BaMg2Sb2 (barium magnesium antimonide) in I4/mmm by r2SCAN → crystal density 4.603 g/cm^3, average nearest-neighbor distance 3.056 Å, unit-cell edge length a 4.576 Å, cell length c 14.80 Å, ⟨d_NN⟩ (Sb site, 4-fold coordination) 2.874 Å [experiment: BaMg2Sb2 (Al2CaSi2 type, P-3m1): density 4.47 g/cm³ (X-ray density)]
Al2In2PAs3 in C2/m, +3.6% biaxial strain in the (001) plane by CHGNet 0.3.0 (machine-learned potential) → atomic volume 22.1 Å³ per atom
Ge2Bi2S5 in P-3m1 by LDA → C13 30.20 GPa, C33 64.13 GPa, C44 40.29 GPa, ν (Hill average) 0.215
magnesium peroxide (MgO2) in Pa-3, ε_biax = -4.5% in the (001) plane, all other strains zero by HISS (remark: without LO-TO splitting) → top zone-centre optical mode 1102 cm-1
Ga2Al3As2Sb3 in R3m, at 1.5 GPa by PET-OMAD-S+D3(BJ) (machine-learned potential) → lowest optical phonon frequency at Γ (imaginary shown as negative) 32.13 cm-1
LiHfIrSi in F-43m by HLE17 → average electron effective mass 0.47 m_e
Bi2Sb2SeTe5 in C2/m by rVV10 → formation energy from the elements -0.20 eV/atom
Mg4Hg3S6Se in R3m, at a pressure of 1 GPa by PET-OMat-S (machine-learned potential) → atomic volume 24.7 Å³ per atom
half-Heusler VFeSb by PET-OMat-S (machine-learned potential) → isotropic average of the lattice thermal conductivity tensor at room temperature 19.18 W/(m·K), average lattice thermal conductivity of the isotopically pure crystal at room temperature 19.32 W/(m·K) [experiment: thermal conductivity 13 W/(m K) (half-Heusler, 298 K)]
Sc2InN3 (scandium indium nitride) in P-3m1 by GW (G₀W₀@PBE) → calculated band gap E_g 2.05 eV
intermetallic Cr3Rh in Pm-3m by PBEsol → atomic volume 11.9 Å³ per atom
K2BaMgP2 (potassium barium magnesium phosphide) in P-4m2 by PBEsol → formation energy from the elements -0.52 eV/atom
TiPH in F-43m by PBEsol → electronic DOS in a window of about ±0.2 eV centered on the Fermi energy 0.617 states/eV per atom, average v_F 2.591 10⁵ m/s
Ag4Br3I in I-42m by PBEsol → C33 38.65 GPa, C44 7.21 GPa, ν (Hill average) 0.439, longitudinal wave velocity of the polycrystalline aggregate 2.751 km s⁻¹, transverse acoustic velocity v_T in polycrystalline form 0.907 km s⁻¹, Debye temperature (elastic) 98.86 K
Ba3SrPb2S8 in C2 by rev-vdW-DF2 → calculated minimum direct band gap 1.450 eV
BeZn3Se2Te2 in Pmm2, at a pressure of 3 GPa by PBEsol → lowest optical phonon frequency at Γ (imaginary shown as negative) 44.00 cm-1, one-third of the trace of the high-frequency dielectric tensor 7.921, polarization-averaged long-wavelength refractive index 2.814
InGa3Al4As8 in R3m, on the lattice of InGa3Al4P8 by HISS → calculated band gap E_g 1.64 eV
intermetallic NbRh in P4/mmm, applied [100]–[001] shear of +2.4% by r2SCAN → lowest optical phonon frequency at Γ (imaginary shown as negative) 150.9 cm-1
NiAu2CuSn2 in Immm, at 4 GPa by MVS → electronic DOS in a window of about ±0.2 eV centered on the Fermi energy 0.383 states/eV per atom
Sc2ZnAl3 in R-3m by BEEF-vdW → electronic DOS in a window of about ±0.2 eV centered on the Fermi energy 0.755 states/eV per atom
intermetallic MnAgZnIn in P4mm, uniaxially strained by -1.5% along [110] by HSE06 (remark: doubtful: it relaxed to a cell whose proportions differ from the given one's by over 8%; without LO-TO splitting) → top zone-centre optical mode 183 cm-1
Ga5P3Sb2 in Imm2 by PBEsol → formation energy from the elements -0.25 eV/atom
Mg2GeO4 in Fd-3m by PBEsol → formation energy from the elements -2.45 eV/atom
c-boron nitride by DD-RSH-CAM → calculated minimum direct band gap 11.82 eV [experiment: BN (hexagonal (h-BN), P63/mmc): smallest direct gap 6.45 eV (film, doped, 300 K, photocurrent excitation spectroscopy)]
TiS2Br2 in C2/m by r²SCAN+D3(BJ) → formation energy from the elements -1.27 eV/atom
intermetallic BaYCa2Pt in P4/mmm by PBEsol → C44 15.06 GPa, direction-averaged ω_p 2.370 eV, ab-plane unscreened plasma frequency 2.201 eV, Drude plasma energy ħω_p along the c axis 2.677 eV, direction-averaged resistivity scaling figure of merit (ρ_0λ) 27.95 10⁻¹⁶ Ω m², bulk resistivity × MFP, basal plane 32.56 10⁻¹⁶ Ω m²
Y4In3GaSe2 in Pm, +0.8% uniaxial strain along [010] by PET-OMat-S (machine-learned potential) → atomic volume 25.5 Å³ per atom
ordered Si0.375Ge0.625 in Amm2 by r2SCAN → atomic volume 21.7 Å³ per atom
MgCN2 in R-3m, +1% uniaxial strain along [0001] by PBEsol → E(ε) − E(0) 1.159 meV per atom, tension-positive uniaxial stress 3.499 GPa
intermetallic Hf3Ru2Ni in P4/mmm by r2SCAN → crystal density 13.34 g/cm^3, average nearest-neighbor distance 2.772 Å, unit-cell edge length a 3.211 Å, cell length c 9.614 Å, ⟨d_NN⟩ (Ni site, 8-fold coordination) 2.753 Å
Ga2Al5Sb7 in R3m by PET-OMat-S+D3(BJ) (machine-learned potential) → formation energy from the elements -0.07 eV/atom
intermetallic MgLaYAl in F-43m by PBEsol → formation energy from the elements -0.27 eV/atom